| crystal | space group | system | functional | remark | atomic volume [Å3/atom] | lab value |
|---|---|---|---|---|---|---|
| InAl3N4 | P3m1 | - | DFT-PBE | - | 11.9 | - |
| orthorhombic NbSi₂CGe₂ | No. 44 | - | DFT-PBEsol | - | 17.5 | - |
| hexagonal SmKO₂ | No. 194 | - | DFT-PBEsol | - | 19.6 | - |
| CaMgF4 | Cmc21 | - | PET-MAD-S 1.6+D3(BJ) (machine-learned potential) | - | 12.1 | - |
| orthorhombic Ag₅CuSn₂ | No. 71 | ε_biax = +1.6% in the (010) plane | DFT-PBE | - | 20.4 | - |
| Pd | - | - | DFT-PBE | - | 15.4 | volume = 14.71 Å³/atom (diffraction) |
| monoclinic Ge₃C₂ | No. 8 | - | GFN1-xTB (tight binding) | doubtful: it relaxed to a cell whose proportions differ from the given one's by over 8% | 14.6 | - |
| orthorhombic Sn₄CSi₃ | No. 25 | - | DFT-r2SCAN | - | 24.1 | - |
| EuGa3Al | I4mm | +1.6% uniaxial strain along [001] | SevenNet-0 (machine-learned potential) | - | 21.1 | - |
| tetragonal Ba₂RuMnBi₄ | No. 119 | ε_biax = +1.5% in the (001) plane | DFT-PBE | doubtful | 31.6 | - |
| HfTi3O8 | C222 | at 12 GPa | GFN1-xTB (tight binding) | - | 9.8 | - |
| trigonal TaNbC | No. 164 | - | MACE-MPA-0 (machine-learned potential) | - | 13.9 | - |